Simulation summary

| compound | symmetry | case | functional | remark | calculated band-gap energy [eV] | observed |
|---|---|---|---|---|---|---|
| Mg3Ga2S6 | No. 166 | - | HSE06 | - | 2.37 | - |
| Al2Te5 | No. 12 | - | HSE06 | - | 1.43 | - |
| Y6Bi17IrO36 | No. 1 | - | HSE06 | - | 2.29 | - |
| MgSn3Br8 | R-3m | - | HSE06 | - | 2.81 | - |
| YMoC2 | No. 62 | - | r²SCAN | - | 0.00 | - |
| CsCl2F | R3m | - | HSE06 | - | 4.39 | - |
| monoclinic FeAsO4 | P21/c | - | r2SCAN+U | - | 2.97 | - |
| Na2CaSnS4 | No. 82 | - | HSE06 | - | 3.61 | - |
| La4Se7S | P1 | start: HSE06 | G₀W₀@HSE06 with spin-orbit coupling | - | 0.93 | - |
| SrEr2O4 | Pnma | - | HSE06 | 4f levels left out | 5.33 | - |
| zinc-blende GaN | - | - | HSE06 | - | 3.00 | band gap = 3.3 eV (zincblende, extrapolated to 0 K) |
| Nb4O5 | No. 137 | - | r2SCAN+rVV10 | - | 0.28 | - |
| CsSbF6 | No. 148 | - | an optimally tuned hybrid with spin-orbit coupling | - | 11.04 | - |
| CuAlSnS4 | P4122 | - | HSE06 | - | 1.77 | - |
| delafossite CuAlO2 | R-3m | - | HSE06 | - | 3.49 | - |
| W3TeO12 | No. 1 | - | r²SCAN | - | 2.34 | - |
| BaZnO2 | No. 152 | - | an optimally tuned hybrid with spin-orbit coupling | - | 4.65 | - |
| ZnGeTeO6 | P42nm | - | HSE06 | - | 2.65 | - |
| AsTe | No. 225 | - | r2SCANh | - | 0.00 | - |
| TlY17Ir6O36 | No. 1 | nonmagnetic calculation | r2SCANh | - | 2.12 | - |
| Y2Ni3Zn | No. 166 | - | r²SCAN | - | 0.00 | - |
| CaZrNi2As2 | No. 164 | - | r2SCAN+rVV10 | - | 0.00 | - |
| TiS5 | No. 63 | - | r2SCAN+D4 | - | 0.00 | - |
| rock-salt CaTe | No. 225 | - | an optimally tuned hybrid with spin-orbit coupling | - | 2.62 | optical gap = 4.1 eV |
| BeZnGe2As4 | I-42m | - | HSE06 | - | 0.49 | - |
| Ba5Sc6O14 | No. 36 | - | DD-r2SCANH with spin-orbit coupling | - | 6.35 | - |
| As2Te2Se | R-3m | - | HSE06 | - | 0.75 | As2Te2Se (amorphous): optical gap = 0.83 eV (298 K, photon energy where absorption coefficient is about 8 cm-1, optical transmission) |
| Sr3Bi2Te2S4 | No. 166 | - | HSE06 | - | 1.56 | - |
| KPrMo2O8 | No. 15 | - | HSE06 | 4f levels left out | 4.84 | - |
| B20 CoSi | No. 198 | - | LDA | - | 0.00 | - |
| zircon-type YAsO4 | - | - | HSE06 | - | 6.11 | - |
| ZrPdSn | Pnma | - | HSE06 | - | 0.00 | - |